Simulation summary

PBEsol run on layered LiCoO2 (space group R-3m), +2.4% biaxial strain in the (0001) plane finished: a = 2.883 Å, length of lattice vector c = 13.58 Å, ρ_calc = 4.988 g cm⁻³, mean nearest-neighbor separation = 1.972 Å, smallest first-neighbour distance of cobalt = 1.927 Å, maximum distance from Co to its first-shell neighbors = 1.927 Å [measured: unstrained LiCoO2 (layered α-NaFeO2 type (HT), R-3m): a = 2.816, c = 14.05 Å (powder, hydrothermally synthesised, XRD); unstrained LiCoO2 (layered, R-3m): density = 5.1 g/cm³ (theoretical density)]
PBEsol run on wurtzite zinc sulfide (space group P6_3mc), +2% biaxial strain in the (0001) plane finished: a = 3.854 Å, length of lattice vector c = 6.126 Å, ρ_calc = 4.106 g cm⁻³, mean nearest-neighbor separation = 2.329 Å, smallest first-neighbour distance of zinc = 2.329 Å, maximum distance from Zn to its first-shell neighbors = 2.343 Å [measured: unstrained ZnS (hexagonal, P63mc): a = 3.823, c = 6.261 Å (299 K); unstrained ZnS (wurtzite 2H, P63mc): density = 4.084 g/cm³ (X-ray density)]
PBEsol run on cubic boron arsenide (space group F-43m), at 7.5 GPa finished: a = 4.704 Å, ρ_calc = 5.470 g cm⁻³, mean nearest-neighbor separation = 2.037 Å, smallest first-neighbour distance of arsenic = 2.037 Å, maximum distance from As to its first-shell neighbors = 2.037 Å, volumetric strain = -4.704 % [measured: BAs (F-43m) at ambient pressure: density = 5.22 g/cm³; BAs (cubic, F-43m) at ambient pressure: a = 4.778 Å]
r²SCAN run on cubic mercury telluride (space group F-43m), at 6 GPa finished: a = 6.336 Å, ρ_calc = 8.571 g cm⁻³, mean nearest-neighbor separation = 2.743 Å, smallest first-neighbour distance of mercury = 2.743 Å, maximum distance from Hg to its first-shell neighbors = 2.743 Å, volumetric strain = -10.64 % [measured: HgTe (F-43m) at ambient pressure: density = 8.2 g/cm³ (300 K); HgTe (sphalerite, F-43m) at ambient pressure: a = 6.44 Å]
PBEsol run on wurtzite cadmium selenide, at 0.5 GPa finished: a = 4.294 Å, length of lattice vector c = 7.010 Å, ρ_calc = 5.677 g cm⁻³, mean nearest-neighbor separation = 2.628 Å, smallest first-neighbour distance of cadmium = 2.628 Å, maximum distance from Cd to its first-shell neighbors = 2.633 Å [measured: CdSe (hexagonal 6mm, P63mc) at ambient pressure: density = 5684 kg/m³; CdSe (wurtzite, P63mc) at ambient pressure: a = 4.3, c = 7.01 Å (300 K)]
PBEsol run on hexagonal tantalum diboride, -2.4% uniaxial strain along [11-20] finished: a = 3.072 Å, length of lattice vector c = 3.319 Å, ρ_calc = 12.57 g cm⁻³, mean nearest-neighbor separation = 1.972 Å, smallest first-neighbour distance of tantalum = 2.412 Å, maximum distance from Ta to its first-shell neighbors = 2.438 Å [measured: unstrained TaB2 (P6/mmm): density = 12.58 g/cm³; unstrained TaB2 (hexagonal, P6/mmm): a = 3.085 Å]
PBEsol run on AlB2-type magnesium diboride (space group P6/mmm) finished: a = 3.066 Å, length of lattice vector c = 3.489 Å, ρ_calc = 2.684 g cm⁻³, mean nearest-neighbor separation = 2.009 Å [measured: a = 3.086, c = 3.522 Å (hexagonal), density = 2.63 g/cm³ (hexagonal, theoretical density from lattice)]
PBEsol run on TiP-type zirconium monoarsenide finished: a = 3.781 Å, length of lattice vector c = 12.83 Å, ρ_calc = 6.947 g cm⁻³, mean nearest-neighbor separation = 2.678 Å, smallest first-neighbour distance of zirconium = 2.645 Å, maximum distance from Zr to its first-shell neighbors = 2.776 Å [measured: a = 3.805 Å (powder X-ray diffraction)]
PBEsol run on B3 beryllium selenide finished: a = 5.129 Å, ρ_calc = 4.331 g cm⁻³, mean nearest-neighbor separation = 2.221 Å, smallest first-neighbour distance of selenium = 2.221 Å, maximum distance from Se to its first-shell neighbors = 2.221 Å [measured: a = 5.11 Å (zincblende), density = 4.315 g/cm³ (sphalerite)]
PBEsol run on gallium phosphide (GaP) finished: a = 5.437 Å, ρ_calc = 4.161 g cm⁻³, mean nearest-neighbor separation = 2.354 Å, mean P–neighbor distance (4 nearest neighbors) = 2.354 Å [measured: a = 5.451 Å (zincblende, 298 K), density = 4.13 g/cm³ (theoretical density)]
PBEsol run on YGa2 (space group P6/mmm), -1.5% biaxial strain in the (11-20) plane finished: a = 4.122 Å, length of lattice vector c = 3.985 Å, ρ_calc = 6.392 g cm⁻³, mean nearest-neighbor separation = 2.617 Å, smallest first-neighbour distance of gallium = 2.383 Å, maximum distance from Ga to its first-shell neighbors = 2.400 Å [measured: unstrained YGa2 (P6/mmm): a = 4.211, c = 4.112 Å (diffraction)]
PBEsol run on D022 titanium trialuminide, +1.6% uniaxial strain along [001] finished: a = 3.806 Å, length of lattice vector c = 8.693 Å, ρ_calc = 3.397 g cm⁻³, mean nearest-neighbor separation = 2.691 Å, smallest first-neighbour distance of titanium = 2.691 Å, maximum distance from Ti to its first-shell neighbors = 2.889 Å [measured: unstrained TiAl3 (I4/mmm): a = 3.846, c = 8.607 Å, density = 3.3 g/cm³]
PBEsol run on CoCuAl2 (space group Fm-3m) finished: a = 5.774 Å, ρ_calc = 6.089 g cm⁻³, mean nearest-neighbor separation = 2.500 Å
PBEsol run on KF (space group Fm-3m) finished: a = 5.309 Å, ρ_calc = 2.578 g cm⁻³, mean nearest-neighbor separation = 2.655 Å, smallest first-neighbour distance of potassium = 2.655 Å, maximum distance from K to its first-shell neighbors = 2.655 Å [measured: a = 5.33 Å, density = 2.48 g/cm³ (NaCl type, 293 K)]
PBEsol run on antifluorite Rb2Te (space group Fm-3m) finished: a = 8.438 Å, ρ_calc = 3.301 g cm⁻³, mean nearest-neighbor separation = 3.654 Å, mean Te–neighbor distance (8 nearest neighbors) = 3.654 Å [measured: a = 8.49 Å (powder); Rb2Te (phase not stated): density = 3.62 g/cm³ (pycnometric)]
PBEsol run on lithium calcium germanate (Li2CaGeO4) (space group I-42m) finished: a = 5.120 Å, length of lattice vector c = 6.569 Å, ρ_calc = 3.676 g cm⁻³, mean nearest-neighbor separation = 1.892 Å, smallest first-neighbour distance of oxygen = 1.772 Å, maximum distance from O to its first-shell neighbors = 1.955 Å [measured: a = 5.141, c = 6.595 Å (diffraction)]